Simulation summary

formula  symmetry  system  method  remark  result  measured
GaBaLiF6  P312  -  PBE  -  unit cell dimension a 5.325 Å; unit cell dimension c 5.591 Å; D_calc 3.966 g/cm3; avg. NN distance rNN 2.026 Å  -
Rb2WCl6  Fm-3m  at 1 GPa  PBE  -  cell volume per atom 27 Å³/atom  Rb2WCl6 (Fm-3m) at ambient pressure: volume = 27.42 Å³/atom (293 K, diffraction)
ZrSSe  P3m1  -  PBE+D3(BJ)  -  bulk modulus 38 GPa  -
HfCdO3  Cm  -  RPBE  -  electron band mass 0.35 m_e  -
AlGaO3  P21  uniaxial strain ε = +0.75% along [100]  PBEsol  -  unit cell dimension a 5.657 Å; lattice constant b 5.004 Å; unit cell dimension c 5.674 Å; D_calc 3.447 g/cm3; avg. NN distance rNN 1.747 Å; smallest first-neighbour distance of oxygen 1.699 Å  -
α-NiS  -  -  RPBE  without LO-TO splitting  top zone-centre optical mode 283 cm^-1  NiS (R3m): highest zone-centre phonon = 370 cm⁻¹ (Raman)
Al4FeO7  Cmcm  -  r²SCAN  -  net magnetic moment μ 0.3 μ_B/atom  -
AlLaS3  I-4m2  -  PBEsol  -  electron band mass 0.42 m_e  -
Sn2ZrHfSe8  -  isolated sheet, ε = +2.4% along the shortest lattice translation, zero transverse strain  HSE06  -  computed bandgap 0.3 eV  -
h-BN  P63/mmc  -  HSE06@PBE  -  computed Eg (direct) 4.857 eV  BN (hexagonal (h-BN), P63/mmc): smallest direct gap = 6.45 eV (film, doped, 300 K, photocurrent excitation spectroscopy)
BiSnCuNi  P3m1  -  PET-OMat-S (machine-learned potential)  -  G_Hill 35.09 GPa; modulus of elasticity (Hill average) 92.29 GPa; elastic tensor component C11 125.5 GPa; elastic tensor component C12 65.46 GPa; elastic tensor component C13 60.07 GPa; elastic tensor component C33 126.5 GPa  -
PtAs2  Pa-3  -  HSE06  -  computed Eg (direct) 1.334 eV  -